Compound; Space group; System; lab value; Functional; Calculated minimum direct energy gap [eV]
scheelite scandium orthovanadate; -; (110) in-plane biaxial strain of -1%; unstrained ScVO4 (I41/amd): optical gap 3.49 eV (77 K, lowest band of the luminescence excitation spectrum); DD-RSH-CAM; 4.952
MgCd4S3Te2; R3m; -; -; AM05; 0.183